First-principles data

Compound  Symmetry  Case  experiment  Functional  Remark  Result
TaSe2 (tantalum(IV) selenide)  #194  -  -  vdW-DF-cx  -  magnetic moment per atom 0.00 Bohr magnetons per atom
scandium zirconium nitride Sc6Zr2N  #164  (02-21) surface  -  r2SCAN  -  specific surface energy 1.31 J/m²
LiBi3Si2O9  #14  (100) surface  -  r2SCAN  -  specific surface energy 0.48 J/m²
Y18Cu6SnSi5S42  R3  -  -  r²SCANh  -  computed E_gap with SO coupling 2.77 eV; theoretical density 4.08 g/cm^3; ΔE vs. competing phases 5 meV atom⁻¹
rock-salt lanthanum monoselenide  #225  (100) surface  -  r²SCAN+rVV10  -  work function Φ 2.41 eV
MgZrPt6  P4/mmm  -  -  r2SCAN  -  volume per atom 15.7 A^3/atom
hafnium nitride Hf11N12  #2  (2-30) surface  -  r2SCAN  on (2−30), with the saddle 0.85 eV below the gas  Ea(H2O(g) dissociative adsorption, r2SCAN) 0.00 eV
gamma''-NbNi3  -  -  -  r2SCAN  -  magnetic moment per atom 0.00 Bohr magnetons per atom
α-YDS  -  hydrogen interstitial  -  r²SCAN, against HSE06's band edges  -  EC − ED 2.52 eV; acceptor ionization energy 4.02 eV; ionisation energy of the defect's deepest level with respect to the closer band edge 2.52 eV; defect formation energy of the +1 hydrogen interstitial at the valence band edge with respect to gaseous H2 -2.30 eV
CeCuGe  P63/mmc  -  ordered moment 1.11 μB (for Ce, 1.5 K, neutron powder diffraction), saturation moment per atom 0.4 μB (powder, 4.2 K, magnetization to 35 T extrapolated to zero field)  r2SCAN  the magnetic order is undecided  maximum local moment m_max 0.97 μ_B; saturation magnetization 0.19 T; abs((N_↑ − N_↓)/(N_↑ + N_↓)) at EF 79 %; energy gain of the FM state over the most stable alternative spin configuration 3 meV per magnetic atom
calcium zirconium vanadium oxide CaZrV2O8  #119  -  -  r²SCAN+rVV10  -  bulk modulus B0 152 GPa
hematite (iron sesquioxide)  -  -  saturation moment per atom 0.002 μB (α (hematite), in a saturating field, along perpendicular to [111], weak ferromagnetic moment of canted antiferromagnet)  r2SCAN  -  magnetic moment per atom 0.00 Bohr magnetons per atom
CoGa7Si8O28  #1  -  -  r2SCAN  -  magnetic moment per atom 0.00 Bohr magnetons per atom
α-cerium dicarbide  -  (110) surface  -  r²SCAN+rVV10  -  specific surface energy 0.93 J/m²
Zn32O15Se16S  #82  (100) surface  -  r2SCAN  -  specific surface energy 1.41 J/m²
ordered Cd0.2Zn0.8S  #156  -  -  r²SCAN+rVV10  -  degree of flatness of the equilibrium particle shape 1
CuPt-ordered In0.5Ga0.5P  #160  -  -  r²SCAN+rVV10  -  magnetic moment per atom 0.00 Bohr magnetons per atom
sodium bismuth iron oxide NaBi2FeO6  #4  (010) surface  -  r²SCAN+U  may be polar  specific surface energy 0.87 J/m²
hafnium molybdenum germanide HfMoGe  #62  (001) surface  -  r2SCAN  -  work function Φ 4.35 eV
Ti-Nb-Al compound Ti4Nb3Al9  #123  -  -  r2SCAN  -  ΔEf -0.40 eV atom⁻¹
cesium lead selenide Cs2Pb2Se3  #15  -  -  r²SCAN+rVV10  -  computed band gap 1.26 eV
thallium silver telluride Tl3AgTe2  #14  -  -  r²SCAN+rVV10  -  theoretical density 8.80 g/cm^3; ΔE vs. competing phases -2 meV atom⁻¹; cohesion energy 2.81 eV atom⁻¹
calcium mercury selenide CaHg3Se4  #215  -  -  the study of doping limits (r²SCAN+rVV10, against HSE06's band edges)  -  CBM energy minus n-type Fermi-level pinning energy -0.15 eV
europium lutetium oxide EuLu2O4  #62  (001) surface  -  r2SCAN  -  specific surface energy 1.07 J/m²
Fe5Co4Ge  R-3m  -  -  r2SCAN  -  volume per atom 11.4 A^3/atom
Co-Hf-Al compound Co2HfAl  #225  -  -  r2SCAN  -  theoretical density 9.80 g/cm^3; ΔE vs. competing phases -79 meV atom⁻¹; cohesion energy 5.41 eV atom⁻¹; DOS at the Fermi level 0.23 per eV per atom
platinum germanide Pt3Ge2  #62  zinc interstitial  -  r2SCAN  -  M_tot(host cell + one Zn atom) − M_tot(host cell) 0.00 μ_B
strontium cobalt nitride SrCoN  #131  neutral vacant nitrogen site  -  r2SCAN  -  net moment change per monovacancy (ΔM_vac) 0.52 μ_B
defect chalcopyrite manganese gallium sulfide  -  -  band gap 3.47 eV (single crystal, in the basal plane, spectroscopic ellipsometry)  HSE06  -  computed Eg^dir 3.52 eV; computed E_gap with SO coupling 3.52 eV
manganese platinum germanide MnPt11Ge24  #10  -  -  r2SCAN  -  ΔEf -0.29 eV atom⁻¹
Ca6MoO8  Fm-3m  -  -  r²SCAN+U+rVV10  -  bulk modulus B0 114 GPa
BiSiTe3  #162  (0001) surface  -  DD-RSH-CAM, as a correction to r²SCAN+rVV10  -  DD-RSH-CAM electron affinity 4.03 eV; IP (DD-RSH-CAM, most stable surface) 4.98 eV